{"formula": "K₂U₃O₈(IO₃)₄(010)", "sg": "P1̄, no. 2", "case": "outermost layer O, subsurface O and K, from the bulk band edges", "xc": "DFT (r2SCAN)", "ionization energy [eV]": 7.5}
{"formula": "SrMgAsF(102)", "sg": "P4/nmm, no. 129", "case": "outermost layer MgF, subsurface As, from the bulk band edges", "xc": "DFT (r2SCAN)", "ionization energy [eV]": 4.1}
{"formula": "MgV2O4", "sg": "I41/a", "case": "(110) surface, ending in half a plane of Mg over V2O4, pattern: 2 of 2 that end so, from the bulk band edges", "xc": "hybrid DFT (HSE06)", "ionization energy [eV]": 5.0}
{"formula": "BaIrSbO6", "sg": "P312", "case": "(10-11) surface, ending in 2 O over Ir, from the bulk band edges", "xc": "hybrid DFT (HSE06)", "ionization energy [eV]": 6.7}
{"formula": "Ca₄ZrN₄(133)", "sg": "P1̄, no. 2", "case": "outermost layer Ca₄ZrN₄, subsurface Ca₄ZrN₄, from the bulk band edges", "xc": "DFT (r2SCAN)", "ionization energy [eV]": 2.8}
{"formula": "Sr₂Cu₂HfS₅(311̄)", "sg": "C2/m, no. 12", "case": "outermost layer Cu, subsurface SrS, from the bulk band edges", "xc": "hybrid DFT (HSE06)", "ionization energy [eV]": 4.5}
{"formula": "Cu₃VTeS₃(101̄1)", "sg": "R3m, no. 160", "case": "outermost layer a half-occupied layer of Cu, subsurface Te, from the bulk band edges", "xc": "hybrid DFT (HSE06)", "ionization energy [eV]": 4.6}
{"formula": "MgSn2O3", "sg": "Pnma", "case": "(101) surface, ending in Sn (out of SnO) over O (out of Sn2O), Sn, O, Mg, O, 2 Sn (out of Sn2O), O (out of SnO) and O, from the bulk band edges", "xc": "DFT (r2SCAN)", "ionization energy [eV]": 5.0}
{"formula": "GeAs₂O₇(110)", "sg": "P1̄, no. 2", "case": "outermost layer a half-occupied layer of O, subsurface As, from the bulk band edges", "xc": "hybrid DFT (HSE06)", "ionization energy [eV]": 10.8}
{"formula": "MgSb₄Se₇(0001)", "sg": "P3̄m1, no. 164", "case": "outermost layer Se, subsurface Sb and Se, from the bulk band edges", "xc": "hybrid DFT (HSE06)", "ionization energy [eV]": 5.2}
{"formula": "Li₇NbO₆(112̄6)", "sg": "R3, no. 146", "case": "outermost layer O, subsurface LiO, from the bulk band edges", "xc": "DFT (r2SCAN)", "ionization energy [eV]": 5.4}
{"formula": "K₂MoOCl₅ (potassium oxopentachloromolybdate(V))", "sg": "Pnma, no. 62", "case": "(100) facet, outermost layer a half-occupied layer of Cl, subsurface Cl, from the bulk band edges", "xc": "hybrid DFT (HSE06)", "ionization energy [eV]": 7.5}
{"formula": "Sr2BiGaO6", "sg": "I4/m", "case": "(101) surface, ending in half a plane of Ga over O, from the bulk band edges", "xc": "DFT (r2SCAN)", "ionization energy [eV]": 5.6}
{"formula": "Hg₂SnSiP₄(001)", "sg": "I4̄, no. 82", "case": "outermost layer a half-occupied layer of P, subsurface HgSn, from the bulk band edges", "xc": "DFT (r2SCAN)", "ionization energy [eV]": 5.2}
{"formula": "AgCd₂GaSe₄(101)", "sg": "I4̄2m, no. 121", "case": "outermost layer a half-occupied layer of Ag, subsurface Se, from the bulk band edges", "xc": "hybrid DFT (HSE06)", "ionization energy [eV]": 6.0}
{"formula": "SrZn₂As₂(0001)", "sg": "P3̄m1, no. 164", "case": "outermost layer Zn, subsurface As, from the bulk band edges", "xc": "hybrid DFT (HSE06)", "ionization energy [eV]": 4.7}
{"formula": "Sr₃Ti₂VO₉(100)", "sg": "C2/m, no. 12", "case": "outermost layer a half-occupied layer of O, subsurface SrTi, from the bulk band edges", "xc": "hybrid DFT (HSE06)", "ionization energy [eV]": 6.5}
{"formula": "K₆Na₃AlSb₄(101̄0)", "sg": "P6₃/mmc, no. 194", "case": "outermost layer 4 K, subsurface 2 Na, from the bulk band edges", "xc": "r2SCAN+rVV10", "ionization energy [eV]": 2.4}
{"formula": "Sb₃O₄Cl(100)", "sg": "P2/c, no. 13", "case": "outermost layer a half-occupied layer of Cl, subsurface Sb, from the bulk band edges", "xc": "DFT (r2SCAN)", "ionization energy [eV]": 6.9}
{"formula": "ZrCuSiAs-type LaZnAsO(102)", "sg": "P4/nmm, no. 129", "case": "outermost layer ZnO, subsurface As, from the bulk band edges", "xc": "hybrid DFT (HSE06)", "ionization energy [eV]": 4.1}
{"formula": "ScAsS₃(103)", "sg": "Pnma, no. 62", "case": "outermost layer S, subsurface As, S, 2 S, S, ScS and ScAs, from the bulk band edges", "xc": "r2SCAN+rVV10", "ionization energy [eV]": 5.9}
{"formula": "Nb2O2F3", "sg": "C2/c", "case": "(001) surface, ending in F over O, from the bulk band edges", "xc": "DFT (r2SCAN)", "ionization energy [eV]": 4.2}
{"formula": "AgGaTe2", "sg": "I-42d", "case": "(110) surface, ending in Te over AgGa, from the bulk band edges", "xc": "hybrid DFT (HSE06)", "ionization energy [eV]": 5.4}
{"formula": "SrCaZnAs2", "sg": "Cmc21", "case": "(100) surface, ending in SrCaZnAs2 over SrCaZnAs2, from the bulk band edges", "xc": "r2SCAN+rVV10", "ionization energy [eV]": 3.9}
{"formula": "AgHg2AlTe4", "sg": "I-42m", "case": "(110) surface, ending in half a plane of Hg over Te, from the bulk band edges", "xc": "hybrid DFT (HSE06)", "ionization energy [eV]": 5.5}
{"formula": "Bi₂Si₂O₇(010)", "sg": "C2/m, no. 12", "case": "outermost layer Bi, subsurface 2 O, from the bulk band edges", "xc": "DFT (r2SCAN)", "ionization energy [eV]": 5.6}
{"formula": "Bi2GeS4", "sg": "R-3m", "case": "(0001) surface, ending in S over Bi, from the bulk band edges", "xc": "hybrid DFT (HSE06)", "ionization energy [eV]": 6.3}
{"formula": "CuIn₃P₂Te₂(001)", "sg": "P4̄m2, no. 115", "case": "outermost layer a half-occupied layer of Cu, subsurface Te, from the bulk band edges", "xc": "hybrid DFT (HSE06)", "ionization energy [eV]": 5.0}
{"formula": "orthorhombic strontium stannate(010)", "sg": "Pnma, no. 62", "case": "outermost layer SrO, subsurface O, from the bulk band edges", "measured": "SrSnO3 (Pnma): ionisation energy = 8.024 eV (film, 11 nm, in situ UPS)", "xc": "hybrid DFT (HSE06)", "ionization energy [eV]": 5.2}
{"formula": "Bi2InCrO6", "sg": "P21/c", "case": "(010) surface, ending in O over O and BiO, from the bulk band edges", "xc": "r2SCAN+U", "ionization energy [eV]": 5.4}
{"formula": "HgCd7Te8", "sg": "F-43m", "case": "(100) surface, ending in half a plane of Cd over 4 Te, from the bulk band edges", "xc": "r2SCAN+rVV10", "ionization energy [eV]": 5.2}
{"formula": "AgAs3O8", "sg": "C2/m", "case": "(110) surface, ending in half a plane of AgAs over 2 O, from the bulk band edges", "xc": "hybrid DFT (HSE06)", "ionization energy [eV]": 6.8}